Computed values

r2SCAN+rVV10 run on hexagonal CuRbTe (P6_3/mmc, no. 194) finished: density = 5.07 g/cm³, energy above competing phases = 11 meV/atom, cohesive energy = 3.17 eV/atom
r2SCAN meta-GGA run on Zr5Sn4N3 (P-3m1) finished: volume = 17.6 Å³/atom
r2SCAN+U+rVV10 run on triclinic Sn2Ti2F15 (P1, no. 1) finished: formation energy = -3.08 eV/atom
r2SCAN meta-GGA run on rhombohedral Sc6NiS6 (R-3, no. 148) finished: bulk modulus = 75 GPa
HSE06 hybrid DFT run on monoclinic SmBO3 (C2/c, no. 15) finished: volume = 12.8 Å³/atom; vs measured: SmBO3 (P1): volume = 11.80 Å³/atom (diffraction)
r2SCAN+U+rVV10 run on tetragonal CuSiO3 (P4/m, no. 83) finished: net magnetic moment = 0.00 μB/atom
the study of doping limits (r2SCAN, against HSE06's band edges) run on monoclinic Li2TeS3 (P2_1/c, no. 14) finished: n-type doping limit below the conduction-band bottom = 0.14 eV
r2SCAN meta-GGA run on Na2BiNbO6 (R-3), interstitial Cu finished: binding energy of one added Cu atom = -0.72 eV, volume that one added Cu atom takes up = 18.7 Å³, change of the cell's net moment with one Cu atom added = 1 μB
HSE06 hybrid DFT run on trigonal Mo4Bi3As3Te8 (P3, no. 143) finished: calculated least direct gap = 1.18 eV, calculated band gap with spin-orbit coupling = 0.58 eV
r2SCAN meta-GGA run on Mo2Pd (C2/m) finished: bulk modulus = 236 GPa
r2SCAN meta-GGA run on tetragonal TiSiS (P4/nmm, no. 129) finished: shear modulus = 99 GPa, Young's modulus = 239 GPa
r2SCAN meta-GGA run on Zn3TeO4F4 (P2/m) finished: electronic permittivity by r2SCAN = 3.32
r2SCAN+rVV10 run on monoclinic La2NaSb3SeI (C2/m, no. 12) finished: calculated band gap = 0.00 eV
r2SCAN meta-GGA run on rhombohedral Au2Mo2CO2 (R-3m, no. 166), (0001) facet finished: surface energy = 0.04 J/m2
r2SCAN meta-GGA run on orthorhombic Al2HgLi2S5 (C222_1, no. 20), (501) facet finished: surface energy = 0.58 J/m2
DFT (PBEsol) run on tetragonal Ni12TaGe3 (P4/mmm, no. 123) finished: shear modulus = 100 GPa, Young's modulus = 261 GPa